Computed values

| Crystal | Symmetry | Case | Functional | Remark | Calculated smallest direct gap [eV] | measured |
|---|---|---|---|---|---|---|
| monoclinic GaLiS2 | P2_1 | uniaxial [100] strain of +3.6%, laterally clamped | HSE06@PBE | - | 3.314 | unstrained GaLiS2 (Pna21): band gap 4.15 eV |
| trigonal Ga4SSe3 | P3m1 | - | DFT-HSE06 | - | 1.791 | - |
| cotunnite-type CaH2 | Pnma | - | LAK | - | 4.468 | - |
| orthorhombic AuCuO | Cmme | under 3 GPa pressure | DFT-HSE06 | - | 1.274 | - |
| hexagonal MoS8W3 | P-6m2 | under 8 GPa pressure | GFN1-xTB (tight binding) | - | 1.573 | Mo0.25W0.75S2 (alloy, P63/mmc): optical gap 1.9 eV (1 layer, reflectance contrast at room temperature) |
| Hf4Sn2SiGeO16 | P-4m2 | -2% uniaxial strain along [100] | DFT-PBEsol | doubtful: the cells may differ in a second way, such as a distortion that only some of them made, so their differences needn't come from the stated change | 3.142 | - |
| orthorhombic O4SbSc | Cmmm | strained +3.6% in shear between [001] and [010] | DFT-PBE | - | 1.427 | - |
| tetragonal Cd2Cl6LiRb | P4/mmm | under 3 GPa pressure | DFT-HSE06 | - | 4.316 | - |
| hexagonal C2HfSi | P6_3mc | -0.8% biaxial strain parallel to (0001) | DFT-HSE06 | - | 1.594 | - |
| monoclinic GeO3Sn | C2/m | -0.75% biaxial strain parallel to (001) | PBE0@PBE | - | 2.257 | - |
| In7P4As3 | Cm | +2.4% biaxial strain in the (001) plane | PBE0 | doubtful: the step to a band edge, which was taken from another method's bands, may not hold here | 1.146 | - |
| orthorhombic MoO12W3 | Pmm2 | +1.5% biaxial strain parallel to (001) | HSE06@PBE | - | 1.937 | - |
| ZrP2S6 | Fdd2 | - | DFT-PBEsol | - | 2.060 | - |
| monoclinic Ge6Si5Sn | Pm | strained +1.8% in shear between [010] and [100] | DFT-HSE06 | - | 0.931 | - |
| GeSi5 | P3m1 | +1% biaxial strain in the (0001) plane | HSE06@PBE | - | 1.171 | - |
| cubic Ge3N4 | I-43d | - | DFT-PBE | - | 1.633 | - |